BaPtO2 [Pnma] by hybrid DFT (HSE06) -> calculated lowest direct bandgap 3.14 eV
ZnZr2N3 [R3m] by DFT (r2SCAN) -> calculated density 6.55 g/cm^3, energy relative to the most stable decomposition products 75 meV per atom, cohesive energy 5.88 eV atom⁻¹, DOS at the Fermi level 0.22 per eV per atom
RaGe2O5(001) surface [Cmce] by DFT (r2SCAN) -> semilocal ionization energy 4.62 eV, EA (semi-local DFT) 1.97 eV
silica (SiO2) [Im-3m] by hybrid DFT (HSE06) -> calculated lowest direct bandgap 7.24 eV; vs expt.: SiO2 (P42/mnm): optical gap = 8.75 eV (single crystal, 290 K, optical absorption threshold)
Na2ZrSe3 [C2/m] by hybrid DFT (HSE06) -> heat of formation -1.48 eV atom⁻¹
MgAlBO4 [Pc] by DFT (r2SCAN) -> atomic volume 8.6 Å³ per atom; vs expt.: MgAlBO4 (Pnma): volume = 8.66 Å³/atom (diffraction)
NaBiSn3(PO4)6 [R3] by r²SCAN+rVV10 -> calculated E_gap 2.31 eV
Ca6SnO8 [Fm-3m] by r²SCANh -> net magnetic moment μ 0.00 μB/atom
K2Mg5B4N8 [C2/c] by hybrid DFT (HSE06) -> calculated lowest direct bandgap 3.78 eV
Pb3Hf5Si8O32 [P-4m2] by r²SCAN+rVV10 -> heat of formation -2.92 eV atom⁻¹
Pt3Au [P-3m1] by DFT (r2SCAN) -> atomic volume 15.8 Å³ per atom
Ni20Zn3B6 [Fm-3m] by DFT (r2SCAN) -> calculated density 8.49 g/cm^3, energy relative to the most stable decomposition products -13 meV per atom, cohesive energy 4.91 eV atom⁻¹, DOS at the Fermi level 0.46 per eV per atom
NaPt2Al [P4/mmm] by r²SCAN+rVV10 -> modulus of rigidity 53 GPa, E 137 GPa
CsCdAlTe3(100) surface [C222_1] by r²SCAN+rVV10 -> surface energy per unit area 0.23 J/m2
Nd2MgSiO6 [R-3] by DFT (r2SCAN) -> calculated density 6.75 g/cm^3, energy relative to the most stable decomposition products 42 meV per atom
Mg7HfSn7GeF48 [R3] by DFT (r2SCAN) -> STH binding energy 1.66 eV, ε_STH − ε_VBM 3.18 eV